DFT results

GW (G₀W₀@r²SCAN) gives hexagonal Y₂O₂S (start: r²SCAN) a calculated bandgap energy of 4.85 eV. In experiments on Y2O2S (P-3m1), the band gap is 4.6 eV.
r²SCAN+rVV10 predicts that La₆Si₄I₅ (space group Amm2, #38) has a ρ_calc of 5.22 g/cm³, a cohesive energy per atom of 4.71 eV atom⁻¹ and a density of states at the Fermi level of 0.30 per eV per atom.
phonons alone in PBEsol, at 300 K predicts that intermetallic Mg₂Rh (space group I4/mmm, #139) has an electronic mean free path ℓ at T = 300 K of 21.4 nm.
HSE06 predicts that RhPoBr (space group C2/m, #12) has a calculated direct gap Eg^dir of 1.42 eV.
r²SCAN+rVV10 predicts that orthorhombic RuB₂ has a volume per atom of 8.9 Å³/atom. In experiments on it, the volume is 8.97 Å³/atom (diffraction).
r²SCAN+rVV10 predicts that the strontium bismuth antimonide SrBiSb (space group P2₁/m, #11) has a ρ_calc of 7.09 g/cm³, an energy above the lowest-energy combination of other phases of 4 meV/atom, a cohesive energy per atom of 3.21 eV atom⁻¹ and a density of states at the Fermi level of 0.16 per eV per atom.
r²SCAN+rVV10 predicts that the sodium silver rhenium oxide Na₂AgRe₃O₁₂ (space group C2/c, #15) has a calculated bandgap energy of 2.77 eV.
r²SCAN+rVV10 predicts that K (space group P63/mmc) has a magnetic moment of 0.00 μB/atom.
r²SCAN, of the electrons alone, at long wavelengths gives NaTeO₃ (space group Ima2, #46) a real part of the refractive index of 1.899 and a n_max − n_min of 0.139.
r2SCAN predicts that GeB₂O₅ (space group P3₂21, #154) has a calculated bandgap energy of 5.81 eV.
HSE06 gives the calcium lead titanium oxide CaPbTi₂O₆ (space group R3, #146) a calculated bandgap energy of 3.42 eV.
PBEsol with the coupling to phonons gives HfPd5 (space group Cmmm) a Sommerfeld constant γ of 4.98 mJ/(mol K²).